Compound  Symmetry  System  experiment  Theory  V/N [Å³/atom]
WTaN<sub>2</sub>  P3m1  -  -  PBE  12.5
Al<sub>4</sub>N<sub>3</sub>F<sub>3</sub>  C2  -  -  LDA  9.4
paraelectric LiTaO<sub>3</sub>  -  -  LiTaO3 (R3c): volume = 10.57 Å³/atom (293 K, diffraction)  PBEsol  10.6
Pb<sub>3</sub>ZrTi<sub>2</sub>O<sub>9</sub>  Cmm2  2.5 GPa  -  PET-OMAD-S (machine-learned potential)  12.9
Bi2OTe2  P4/nmm  -  -  rev-vdW-DF2  28.4
ZnGeN<sub>2</sub>  P3m1  -  ZnGeN2 (Pna21): volume = 11.40 Å³/atom (diffraction)  vdW-DF-cx  11.8
TiNbN2  P4/mmm  -  -  PBE  10.3
CdSnP<sub>2</sub>  R3m  uniaxial strain ε = -1.6% along [1-100]  -  PBEsol  25.2
NbMnIrNi  Pmm2  uniaxial strain ε = +1% along [100]  -  MACE-MPA-0 (machine-learned potential)  14.4
AlB<sub>5</sub>P<sub>6</sub>  P-62m  -  -  rVV10  18.0
BaCaTi<sub>2</sub>O<sub>6</sub>  Fm-3m  -  -  LDA  11.7
LaMnPS  P4/nmm  -  -  PBEsol  17.9